compound, symmetry, system, method, remark, result, expt.
Ba3Gd2P4S16, Pbcn, -, r²SCANh, -, formation energy -1.41 eV per atom, -
blue vitriol (CuSO4·5H2O), -, -, PBE, -, lattice constant a 5.992 Å; lattice constant b 6.065 Å; lattice constant c 11.342 Å; cell angle α 78.85 degrees; cell angle β 81.97 degrees; cell angle γ 74.30 degrees, "a = 5.968, b = 6.096, c = 10.637 Å (single crystal, 100 K, single-crystal X-ray diffraction, on the paper's own axes)"
AlC3Ta4 MAX phase, -, -, vdW-DF-cx, -, bulk modulus 250 GPa, bulk modulus = 260 GPa
hexagonal HoMnO3, "P63cm, hexagonal", -, r²SCAN+U, -, lattice constant a 6.103 Å; lattice constant c 11.412 Å, "a = 6.134, c = 11.41 Å (hexagonal, LuMnO3 type, prepared at 1400 °C, air-quenched)"
kagome-staircase Ni3O8V2, -, -, vdW-DF2, -, formation energy -1.94 eV per atom, -
orthorhombic S3Sb2, -, on the r2SCAN+rVV10 structure, B3LYP, -, computed least direct gap 2.42 eV, "smallest direct gap = 1.72 eV (single crystal, direct, optical absorption)"
α-Co2O4Si, -, -, r²SCAN+D4, -, elastic constant C33 307 GPa; elastic constant C44 61.6 GPa; elastic constant C66 49.6 GPa, -
zircon GdO4V, -, -, optB88-vdW, -, spin moment of Gd 6.82 μB, -
FeSO4, Pnma, -, r²SCANh, -, formation energy -1.58 eV per atom, FeSO4 (phase not stated): formation enthalpy = -928.4 kJ/mol (298 K)
2H-SnS2, P-3m1, -, PBEsol, -, formation energy -0.42 eV per atom, "formation enthalpy = -40 kcal/mol, or -0.578 eV/atom (298 K)"
rock-salt SrTe, Fm-3m, -, r2SCAN, -, elastic constant C44 16.3 GPa; elastic constant C66 16.3 GPa, -
beta-AuTi3, "Pm-3n, cubic", -, PBEsol, -, volume 16.0 Å³ per atom, volume = 16.54 Å³/atom (diffraction)
K6Yb3P5S20, C2/c, -, r²SCAN+D4, -, formation energy -1.16 eV per atom, -
SSiZr, "P4/nmm, tetragonal", -, "PET-MAD, harmonic, on a structure that the potential relaxed and DFT didn't", without LO-TO splitting, highest zone-center phonon frequency 325 cm⁻¹, "highest zone-centre phonon = 347 cm⁻¹ (tetragonal PbFCl-type, single crystal, 300 K, Raman spectroscopy)"
IrMnSn, "F-43m, cubic", -, r²SCAN+rVV10, -, spin moment of Mn 3.88 μB, -
EuIr2Si2, "I4/mmm, tetragonal", -, HSEsol, -, net magnetic moment 1.40 μB per atom, -
ScF3, Pm-3m, -, r²SCAN0, -, electronic permittivity 1.96, -
C16 NiZr2, "I4/mcm, tetragonal", -, r²SCAN+rVV10, -, cohesive energy 5.93 eV per atom, -
millerite (NiS), -, -, r²SCAN0, -, volume 15.1 Å³ per atom, volume = 14.02 Å³/atom (diffraction)
CaF2, "Fm-3m, cubic", -, MS2, -, isotropic shear modulus 42.9 GPa; isotropic Young's modulus 110 GPa; isotropic Poisson's ratio 0.287; elastic constant C11 166 GPa; elastic constant C12 46.5 GPa; elastic constant C13 46.5 GPa, "shear modulus = 44.4 GPa (fluorite), Young's modulus = 110 GPa, Poisson's ratio = 0.29 (cubic, polycrystal, 293 K), C11 = 164.6 GPa (fluorspar, single crystal, 298 K), C12 = 44.01 GPa (single crystal)"
C2CoLu, "Amm2, orthorhombic", -, revPBE, -, volume 11.7 Å³ per atom, -
Sm-211 (BaCuO5Sm2), -, -, revPBE+D3, in its own antiferromagnetic order; 4f moments left out, net magnetic moment 0.00 μB per atom, -
rock-salt NSc, -, -, PBE+D3, -, formation energy -2.07 eV per atom, "formation enthalpy = -75 kcal/mol, or -1.63 eV/atom (298 K)"
perovskite F3KMg, -, -, HSEsol, -, formation energy -3.45 eV per atom, -
bcc Rb, -, -, MS2, -, lattice constant a 5.640 Å, a = 5.61 Å (bcc)
Cl3Zr, "P63/mcm, hexagonal", -, PBE+D3, -, spin moment of Zr 0.00 μB, -
AuCu3-type LaPd3, -, -, "PET-OMATPES (a learned potential that was trained on r²SCAN), at its own relaxed structure and not DFT's", -, formation energy -0.83 eV per atom, -
Th3P4-type La3S4, -, -, vdW-DF-cx, -, elastic constant C33 138 GPa; elastic constant C44 36.3 GPa; elastic constant C66 36.3 GPa, -
body-centered tetragonal In, -, -, revPBE, -, bulk modulus 32 GPa, "bulk modulus = 42.58 GPa (body-centered tetragonal, adiabatic)"
NiPS3, "C2/m, monoclinic", -, r²SCAN+D4, -, volume 18.6 Å³ per atom, -
Heusler Co2SnTi, "Fm-3m, cubic", -, PBEsol, -, formation energy -0.41 eV per atom, "formation enthalpy = -154 kJ/mol (powder, 298 K, high-temperature direct synthesis calorimetry)"
CdI2-type Cl2Ti, "P-3m1, trigonal", -, r2SCAN, -, volume 23.1 Å³ per atom, -